Simulation summary

PBEsol gives TaRuCoAl9 (R3) a N(E) within ~0.4 eV of E_F of 0.551 states/eV per atom, a degree of spin polarisation around E_F of -22.56 % and a maximum local spin moment of 1.045 μB.
PET-OMAD-S (machine-learned potential) gives PdBaSiGe2 (No. 107) a formation enthalpy of -0.6 eV atom⁻¹.
DD-PBE0 gives Nb4NaCs3O12 (No. 229) a calculated direct band gap of 2.442 eV.
PBEsol predicts that AlB2-type chromium diboride has a N(E) within ~0.2 eV of E_F of 0.863 states/eV per atom, an average Fermi velocity of 2.631 10⁵ m/s, a degree of spin polarisation around E_F of 57.91 %, a C11 of 598.5 GPa, a C12 of 180.5 GPa and a C44 of 181.2 GPa. In the lab, CrB2 (P6/mmm) shows a C11 of 583.7 GPa (single crystal, 300 K, rectangular parallelepiped resonance), a C12 of 117.3 GPa (single crystal, 300 K, rectangular parallelepiped resonance) and a C44 of 143.1 GPa (single crystal, 300 K, rectangular parallelepiped resonance).
LDA+SOC predicts that CSe2 (carbon diselenide) (No. 136) has an electron effective mass of 1.23 m₀.
PBEsol predicts that TiRuCoAl (Pmmm) has a polycrystalline transverse sound velocity of 3.966 km s⁻¹ and a Θ_D (elastic) of 561.3 K.
PBEsol predicts that In2Pd (No. 225) has a bulk modulus of 91 GPa.
HSE06 gives SnFeRuZr (No. 216) (using the ZrRuFeGe cell parameters) a calculated band-gap energy of 1.3 eV.